First-principles data

[PBE+D3(BJ)] Mo3ReS8 (P-6m2), biaxially strained by +2% in the (0001) plane: out-of-plane strain normal to (0001) = -0.840 %
[WC] TaW (Cmmm), +2.4% biaxial strain in (001), no Poisson relaxation: N(E) within ~0.2 eV of EF = 0.752 states/eV per atom, average band velocity magnitude at EF = 6.344 10⁵ m/s
[PET-OMat-S (machine-learned potential)] VSiC2 (P3m1): C44 = 49.69 GPa, Hill-averaged Poisson ratio = 0.319, polycrystalline longitudinal sound velocity = 8.911 km/s, transverse sound velocity vt of the polycrystalline aggregate = 4.591 km/s, Debye temperature (elastic) = 687.4 K
[PBE] MoNbAl4 (P2): avg. 1NN shell distance (Mo site) = 2.825 Å
[HSE06@PBE] SiO2 (silicon dioxide) (C2), biaxially strained by +1.5% in the (001) plane: calculated E_gap = 7.36 eV; vs experiment: unstrained SiO2 (amorphous, fused silica): band gap = 9.0 eV (298 K)
[PBEsol] ordered Cd0.5Zn0.5Se (P3m1), uniaxial strain ∥ [1-100]: -2%: unit-cell parameter a = 4.077 Å, cell length c = 6.863 Å, mass density = 5.563 g cm⁻³, mean nearest-neighbour distance = 2.486 Å, shortest Cd–neighbor distance in the first coordination shell = 2.594 Å, largest Cd–ligand distance in the first coordination shell = 2.624 Å
[PBEsol] KCuH3 (I4/mcm), uniaxial strain ∥ [110]: +1.2%: atomic volume = 11.1 Å³ per atom
[r2SCAN+D3(BJ)] cubic lanthanum(III) oxide (Ia-3), biaxially strained by +0.8% in the (111) plane: strain energy = 1.382 meV atom⁻¹, mean in-plane stress σ∥ (positive = tensile) = 1.505 GPa
[r2SCAN] CoRuGeSi (P4mm), -3% biaxial strain in the (110) plane, other dimensions held: N(E) within ~0.2 eV of EF = 0.534 states/eV per atom, average band velocity magnitude at EF = 2.880 10⁵ m/s, strain energy = 40.48 meV atom⁻¹, mean in-plane stress σ∥ (positive = tensile) = -18.36 GPa
[MACE-MPA-0 (machine-learned potential)] Au4Ag5Sn3 (P3m1) (remark: without LO-TO splitting): highest phonon wavenumber at q = 0 (without LO–TO splitting) = 128 cm-1
[Stillinger-Weber (force field)] ordered W0.5Mo0.5Te2, nanosheet, -0.75% in-plane uniaxial strain perpendicular to the shortest lattice vector: strain energy = 0.539 meV atom⁻¹, uniaxial membrane stress (negative in compression) = -0.623 N/m
[EAM (force field)] γ-titanium monoaluminide (P4/mmm): total-energy difference E − E_P-6m2 = -107.4 meV atom⁻¹
[PBE] TiMo (Cmmm), +1% uniaxial strain along [010]: largest Ti–ligand distance in the first coordination shell = 3.186 Å, average lateral strain = -0.348 %
[PBEsol] PtNiGeSi (Pm): atomic volume = 14.1 Å³ per atom
[WC] CoCu (Cmmm): N(E) within ~0.2 eV of EF = 0.965 states/eV per atom, average band velocity magnitude at EF = 3.361 10⁵ m/s, degree of spin polarisation around EF = -66.64 %, maximum spin magnetic moment on a single atom = 1.682 μ_B
[PW91] rock-salt lead(II) selenide, biaxially strained by -1.6% in the (001) plane: wavenumber of the lowest-lying optical phonon at the Brillouin zone centre (negative if imaginary) = 34.41 cm-1
[HSE06@PBE] Pb2Si4As3P3, nanosheet (remark: doubtful): electron affinity χ = 4.16 eV
[PBEsol] MnP-type nickel monosilicide, biaxially strained by +0.5% in the (001) plane: N(E) within ~0.2 eV of EF = 0.260 states/eV per atom, strain energy = 0.558 meV atom⁻¹, mean in-plane stress σ∥ (positive = tensile) = 1.522 GPa
[PBE] GeV4C4Sn (Imm2): calculated E_gap = 0.00 eV
[PBE0@PBE] 2H-aluminium phosphide: calculated E_gap = 3.34 eV; vs experiment: AlP (zincblende, F-43m): band gap = 2.45 eV (298 K, indirect)
[PET-OMAD-S (machine-learned potential)] Sn2CdIn (Fm-3m): wavenumber of the lowest-lying optical phonon at the Brillouin zone centre (negative if imaginary) = 61.34 cm-1
[GLLB-SC] ZrSe2 (P21/c): calculated E_gap = 0.83 eV; vs experiment: ZrSe2 (P-3m1): band gap = 1.18 eV
[PBE+D3(BJ)] WReS2Se2 (P-6m2): ΔEf = -0.47 eV per atom
[LDA] CuAu-I Al0.5Ga0.5As: unit-cell parameter a = 3.974 Å, cell length c = 5.612 Å, mass density = 4.620 g cm⁻³, mean nearest-neighbour distance = 2.432 Å
[PBE+D3(BJ)] trigonal elemental selenium, +1.6% uniaxial deformation along [11-20], cell otherwise fixed: strain energy = 0.654 meV atom⁻¹, uniaxial stress (tension positive) = 0.559 GPa
[HSE06] tetragonal lead titanium oxide (P4mm), biaxially strained by -1.2% in the (110) plane: calculated E_gap = 3.16 eV
[PBE] SnZrO3 (Pm-3m): mass density = 5.879 g cm⁻³, mean nearest-neighbour distance = 2.261 Å, unit-cell parameter a = 4.176 Å, average distance from the Sn site to its 12 nearest neighbors = 2.953 Å
[optB88-vdW] Y6ScInN8 (P2/m), biaxially strained by -0.5% in the (001) plane: effective mass of electrons = 0.24 m₀
[MACE-MPA-0 (machine-learned potential)] CaZrTa2O8 (C2): bulk modulus B0 = 154 GPa
[PBE+U] SrCaHf2O6 (Imm2): Hill shear modulus = 75.89 GPa, polycrystalline Young's modulus (Hill) = 196.1 GPa, Hill-averaged Poisson ratio = 0.292, polycrystalline longitudinal sound velocity = 6.029 km/s, transverse sound velocity vt of the polycrystalline aggregate = 3.269 km/s
[PBE] Ti3Ta2Nb2N7 (R3m), at 6 GPa: atomic volume = 10.1 Å³ per atom
[PET-MAD-S 1.6 (machine-learned potential)] VTiSi2 (Cmmm): bulk modulus B0 = 146 GPa